DFT results

Task: estimate the MACE-MPA-0 (machine-learned potential) result for the strontium lead hafnium oxide SrPbHf2O6 (space group #123) (remark: without LO-TO splitting).
Answer: highest zone-center phonon 769 cm⁻¹

Task: estimate the PBE+D3(BJ) result for HfNBr (space group Pmmn) (at 8 GPa) (remark: without LO-TO splitting).
Answer: highest zone-center phonon 723 cm⁻¹

Task: estimate the DFT (LDA) result for the gold indium oxide AuInO2 (space group #166) (same cell size and shape as AgInO2) (remark: without LO-TO splitting).
Answer: highest zone-center phonon 629 cm⁻¹

Task: estimate the DFT (r2SCAN) result for intermetallic In3Pb (space group #65) (remark: without LO-TO splitting).
Answer: highest zone-center phonon 100 cm⁻¹

Q: What does DFT-PBEsol give for 24R-SiC (remark: without LO-TO splitting)?
A: The highest zone-center phonon is 940 cm⁻¹.
Experiment gives SiC (3-layer polytype, F-43m) a highest zone-centre phonon of 795 cm⁻¹ (Raman).

Task: estimate the AM05 result for cubic LaH2 (remark: without LO-TO splitting).
Answer: highest zone-center phonon 953 cm⁻¹

Q: What does PET-OMAD-S+D3(BJ) (machine-learned potential) give for HfF2I2 (space group Cmmm) (at 1.5 GPa) (remark: without LO-TO splitting)?
A: The highest zone-center phonon is 485 cm⁻¹.

Task: estimate the SevenNet-l3i5 (machine-learned potential) result for the titanium vanadium aluminum carbide Ti3V3Al2C4 (space group #156) (remark: without LO-TO splitting).
Answer: highest zone-center phonon 655 cm⁻¹

Q: What does DFT (LDA) give for Hg5S3Se2 (space group I-4m2) (remark: without LO-TO splitting)?
A: The highest zone-center phonon is 268 cm⁻¹.

Q: What does PET-OMat-S (machine-learned potential) give for In2GaP3 (space group Imm2) (-2.4% uniaxial strain along [001]) (remark: without LO-TO splitting)?
A: The highest zone-center phonon is 351 cm⁻¹.

Task: estimate the DFT-PBEsol result for β-SrCN2 (remark: without LO-TO splitting).
Answer: highest zone-center phonon 2045 cm⁻¹

Q: What does PET-OMAD-S (machine-learned potential) give for L12 PbPt3 (remark: without LO-TO splitting)?
A: The highest zone-center phonon is 155 cm⁻¹.